{"compound": "Cd3ZnTe4", "space_group": "Amm2", "system": "+3% [100] uniaxial strain", "method": "r²SCAN", "remark": "without LO-TO splitting", "top zone-centre optical mode [cm^-1]": 162}
{"compound": "SrInN", "space_group": "P4/nmm", "method": "HSE12s", "remark": "without LO-TO splitting", "top zone-centre optical mode [cm^-1]": 641}
{"compound": "Na4KI5", "space_group": "Immm", "method": "r²SCAN", "volume per atom [Å3/atom]": 36.0}
{"compound": "SrPdF6", "space_group": "Fm-3m", "system": "(001) in-plane biaxial strain of +3%, no out-of-plane cell relaxation", "method": "GGA-PBEsol", "strain-induced change in total energy [meV/atom]": 13.28, "mean in-plane stress σ∥ (positive = tensile) [GPa]": 3.219}
{"compound": "Ta2Pt", "space_group": "I4/mcm", "method": "r2SCAN+rVV10", "volume per atom [Å3/atom]": 17.4}
{"compound": "tetragonal VIr", "system": "[110]–[001] shear strain: +3.6%", "method": "PBEsol+DMFT", "largest persistent d-electron local moment in the paramagnet [μB]": 0.301, "largest equal-time local magnetic moment of any d shell [μB]": 1.867, "mass enhancement m*/m": 1.272}
{"compound": "AgAlSe2", "space_group": "P-4m2", "system": "under biaxial strain of -1.5% in the (001) plane", "experimental value": "unstrained AgAlSe2 (I-42d): band gap = 2.7 eV (powder, diffuse reflectance)", "method": "r2SCAN+SOC", "calculated VBM–CBM gap [eV]": 1.30}
{"compound": "MgCd3Te4", "space_group": "P3m1", "method": "r2SCAN+D3(BJ)-ATM", "calculated minimum direct energy gap [eV]": 1.551}